Calculations on AlGa in P4/mmm with r²SCAN (remark: without LO-TO splitting) yield a top optical phonon of 257 cm⁻¹.
With SevenNet-l3i5 (machine-learned potential), we obtain for ordered Al₀.₅Ga₀.₅Sb in P4/mmm, No. 123 (remark: without LO-TO splitting) a top optical phonon of 172 cm⁻¹.
Calculations on ordered PbS₀.₅Se₀.₅ in R3̄m, No. 166 (+1.5% (0001) biaxial strain) with GGA-PBE (remark: without LO-TO splitting) yield a top optical phonon of 180 cm⁻¹.
Calculations on ordered Cd₀.₂₅Hg₀.₇₅Se in P4̄3m, No. 215 ((001) in-plane biaxial strain of -1.5%, no out-of-plane cell relaxation) with r²SCAN (remark: without LO-TO splitting) yield a top optical phonon of 186 cm⁻¹.
With GGA-PBE, we obtain for GaInSTe in Pm, No. 6 (remark: without LO-TO splitting) a top optical phonon of 326 cm⁻¹.
Calculations on Pb₃Sn₂CGe₄ in Imm2, No. 44 with PET-OMAD-S (machine-learned potential) (remark: without LO-TO splitting) yield a top optical phonon of 399 cm⁻¹.
Calculations on HgSrBr₃ in R3c, No. 161 with PET-MAD-S 1.6 (machine-learned potential) (remark: without LO-TO splitting) yield a top optical phonon of 140 cm⁻¹.
With MACE-MPA-0 (machine-learned potential), we obtain for TiHfZn₂O₆ in C2/m, No. 12 (remark: without LO-TO splitting) a top optical phonon of 730 cm⁻¹.
When Si0.5Ge0.5 (diamond-type random alloy, Fd-3m) is measured, the highest zone-centre phonon is 490 cm⁻¹ (film, 300 K, Raman scattering). With PET-OMAD-S (machine-learned potential), we obtain for SiGe in P3m1 (-1.5% uniaxial strain along [1-100]) (remark: without LO-TO splitting) a top optical phonon of 461 cm⁻¹.
With DFT-LDA, we obtain for FeMn in P4/mmm, No. 123 (-4.5% (100) biaxial strain) (remark: doubtful; without LO-TO splitting) a top optical phonon of 246 cm⁻¹.
Calculations on Mg2Pb3As3 in P4mm with MACE-MPA-0 (machine-learned potential) (remark: without LO-TO splitting) yield a top optical phonon of 212 cm⁻¹.
Calculations on MoWCrC₂ in R3m, No. 160 with PET-OMat-S (machine-learned potential) (remark: without LO-TO splitting) yield a top optical phonon of 620 cm⁻¹.